Simulation summary

Crystal; Symmetry; Case; Method; Result; measured
KYV2O7; P4/mmm; -; PBE+U; net magnetization 0.00 μB/atom; -
rhombohedral Ir2CuAl4; R-3m; biaxial ε∥ = +0.5%, (0001) plane; PET-OMAD-S (machine-learned potential); "E(ε) − E(0) 0.680 meV per atom; average in-plane stress (tensile positive) 1.521 GPa"; -
rhombohedral UCo3; R-3m; biaxial ε∥ = +3%, (0001) plane; r2SCAN-L; electronic density of states near the Fermi level (within about 0.4 eV) 1.706 states/eV per atom; -
orthorhombic erbium nickelate; Pnma; -; PBE+U; volume per atom 10.8 A^3/atom; ErNiO3 (P21/c): volume = 10.52 Å³/atom (diffraction)